DFT results

When AuCu3-type YPd3 is calculated with DFT-LDA, the density of states within about 0.2 eV of the Fermi level is 0.563 states/eV per atom and the mean Fermi velocity is 4.165 10⁵ m/s.
When Mg6In2N in P4/mmm is calculated with DFT-LDA (remark: doubtful: the average over energy may be far from the value at the Fermi level itself, and can even change the other way), the density of states within about 0.2 eV of the Fermi level is 0.312 states/eV per atom.
When InGaTe in P3m1 (uniaxial strain ∥ [0001]: -1%) is calculated with r²SCAN+SOC, the density of states within about 0.2 eV of the Fermi level is 0.303 states/eV per atom, the mean Fermi velocity is 7.942 10⁵ m/s, the energy relative to the unstrained cell is 0.274 meV/atom and the uniaxial stress, positive in tension is -0.288 GPa.
We ran r²SCAN+D3(BJ)-ATM on AlHfZn4 in P6/mmm and found that its density of states within about 0.2 eV of the Fermi level is 0.232 states/eV per atom.
We ran v2-sregTM on Pd7In in I4/mmm (uniaxial strain ∥ [100]: +3%) and found that its density of states within about 0.2 eV of the Fermi level is 1.220 states/eV per atom.
When BaCd3Te4 in P4/mmm is calculated with DFT-LDA, the density of states within about 0.2 eV of the Fermi level is 0.484 states/eV per atom.
We ran BEEF-vdW on SiSn in Cm (at 6 GPa) and found that its density of states within about 0.2 eV of the Fermi level is 0.074 states/eV per atom.
When RhPt2Sn2 in P-3m1 (fixed RhPt2Ga2 cell) is calculated with LDA (VWN), the density of states within about 0.2 eV of the Fermi level is 0.618 states/eV per atom.
We ran r²SCAN+SOC on ordered In0.5Ga0.5As0.5Sb0.5 in P4mm and found that its density of states within about 0.2 eV of the Fermi level is 0.341 states/eV per atom and its mean Fermi velocity is 8.368 10⁵ m/s.
When SnGe4C in I-4m2 (-0.75% biaxial strain in the (001) plane) is calculated with GGA-PBEsol (remark: doubtful: the average over energy may be far from the value at the Fermi level itself, and can even change the other way), the density of states within about 0.2 eV of the Fermi level is 0.252 states/eV per atom.
When AuCd-type MoPt (-2.4% equibiaxial strain in (010)) is calculated with GGA-PBEsol, the density of states within about 0.2 eV of the Fermi level is 0.771 states/eV per atom, the mean Fermi velocity is 3.485 10⁵ m/s, the energy relative to the unstrained cell is 34.43 meV/atom and the mean in-plane stress, positive in tension is -15.25 GPa.
We ran PBEsol+SOC on VNiIrPt in Pmmm and found that its density of states within about 0.2 eV of the Fermi level is 1.089 states/eV per atom, its largest spin moment on one atom is 0.438 μB and its largest orbital moment on one atom, in size is 0.019 μB.
When NbRh3Ga2 in P4/mmm is calculated with MS2, the density of states within about 0.2 eV of the Fermi level is 0.314 states/eV per atom.
When V2Ga in I4/mmm is calculated with r²SCAN+D3(BJ), the density of states within about 0.2 eV of the Fermi level is 0.832 states/eV per atom, the mean Fermi velocity is 2.901 10⁵ m/s, the Drude plasma energy (mean over directions) is 4.074 eV, the Drude plasma energy (in the basal plane) is 4.767 eV, the resistivity times mean free path, ρλ (mean over directions) is 10.10 10⁻¹⁶ Ω m² and the resistivity times mean free path, ρλ (in the basal plane) is 7.337 10⁻¹⁶ Ω m².
When NbB2 in Pmmn is calculated with BEEF-vdW, the density of states within about 0.2 eV of the Fermi level is 0.600 states/eV per atom.
We ran rMS-RPBEl on CoAuSn4 in P4/mmm and found that its density of states within about 0.2 eV of the Fermi level is 0.485 states/eV per atom.
When InCuSb in F-43m (on the lattice of AgCuSb) is calculated with HSE12+SOC (remark: doubtful), the density of states within about 0.2 eV of the Fermi level is 0.340 states/eV per atom and the mean Fermi velocity is 10.95 10⁵ m/s.
When Mo2Ru4CuAl in R-3m is calculated with BEEF-vdW, the density of states within about 0.2 eV of the Fermi level is 0.297 states/eV per atom.
We ran GAM on KTlSi in P-6m2 and found that its density of states within about 0.2 eV of the Fermi level is 0.098 states/eV per atom, its shear modulus (Hill average) is 13.67 GPa, its Young's modulus (Hill average) is 33.90 GPa, its elastic constant C11 is 70.29 GPa, its elastic constant C12 is 21.89 GPa and its elastic constant C13 is 1.77 GPa.
When Ti2MoNi in P4/mmm is calculated with HSE, the density of states within about 0.2 eV of the Fermi level is 0.666 states/eV per atom and the mean Fermi velocity is 4.017 10⁵ m/s.
We ran optPBE-vdW on Zr3As in Pm-3n and found that its density of states within about 0.2 eV of the Fermi level is 1.370 states/eV per atom, its shear modulus (Hill average) is 31.82 GPa, its Young's modulus (Hill average) is 86.59 GPa, its elastic constant C11 is 195.3 GPa, its elastic constant C12 is 57.64 GPa and its elastic constant C44 is 17.86 GPa.
We ran r²SCAN on V5RhGa2 in P-4m2 and found that its density of states within about 0.2 eV of the Fermi level is 0.535 states/eV per atom.
We ran GGA-PBEsol on bcc Ta (uniaxial strain ∥ [001]: -1%) and found that its density of states within about 0.2 eV of the Fermi level is 1.329 states/eV per atom, its mean Fermi velocity is 6.059 10⁵ m/s, its Drude plasma energy (mean over directions) is 9.125 eV, its Drude plasma energy (in the basal plane) is 9.056 eV, its Drude plasma energy (along c) is 9.262 eV and its resistivity times mean free path, ρλ (mean over directions) is 4.111 10⁻¹⁶ Ω m². When unstrained Ta (Im-3m) is measured, the plasma energy is 6.2 eV and the plasma energy is 7.2 eV (295 K, Drude fit).
When In2GaAsBi2 in Imm2 is calculated with r²SCAN+D3(BJ), the density of states within about 0.2 eV of the Fermi level is 0.064 states/eV per atom.
When CuCd2GaO4 in I-42m is calculated with r²SCAN+rVV10, the density of states within about 0.2 eV of the Fermi level is 0.293 states/eV per atom, the spin polarisation near the Fermi level is -85.64 % and the largest spin moment on one atom is 0.146 μB.
When Heusler Co2MnGa in Fm-3m (-2% biaxial strain in the (111) plane) is calculated with r²SCAN, the density of states within about 0.2 eV of the Fermi level is 0.587 states/eV per atom, the mean Fermi velocity is 2.305 10⁵ m/s, the spin polarisation near the Fermi level is 29.94 %, the largest spin moment on one atom is 2.925 μB, the energy relative to the unstrained cell is 13.37 meV/atom and the mean in-plane stress, positive in tension is -9.947 GPa. Experimentally, unstrained Co2MnGa (L21, Fm-3m) has an ordered moment of 3 μB (for Mn).
We ran optB86b-vdW on YCuSn in P6_3mc (fixed YAuSn cell) and found that its density of states within about 0.2 eV of the Fermi level is 0.167 states/eV per atom.
When MgPt2In in I4/mmm (+1.5% biaxial strain in the (001) plane) is calculated with LAK, the density of states within about 0.2 eV of the Fermi level is 0.326 states/eV per atom and the mean Fermi velocity is 8.256 10⁵ m/s.
We ran HISS on B2 PdAl in Pm-3m (+2.4% biaxial strain in the (001) plane, other dimensions held) and found that its density of states within about 0.2 eV of the Fermi level is 0.250 states/eV per atom, its mean Fermi velocity is 13.35 10⁵ m/s, its energy relative to the unstrained cell is 17.82 meV/atom and its mean in-plane stress, positive in tension is 7.779 GPa.
When La4Pd2Zn2BC in I4/mmm (uniaxial strain ∥ [100]: -1.2%) is calculated with HSE, the density of states within about 0.2 eV of the Fermi level is 0.470 states/eV per atom, the energy relative to the unstrained cell is 0.508 meV/atom and the uniaxial stress, positive in tension is -0.608 GPa.
When SnIrF6 in R-3 is calculated with DFT-LDA, the density of states within about 0.2 eV of the Fermi level is 0.825 states/eV per atom.
We ran HSE on BaAg3Si in I4mm and found that its density of states within about 0.2 eV of the Fermi level is 0.301 states/eV per atom, its shear modulus (Hill average) is 23.61 GPa, its Young's modulus (Hill average) is 62.06 GPa, its elastic constant C11 is 116.2 GPa, its elastic constant C12 is 16.08 GPa and its elastic constant C13 is 37.76 GPa.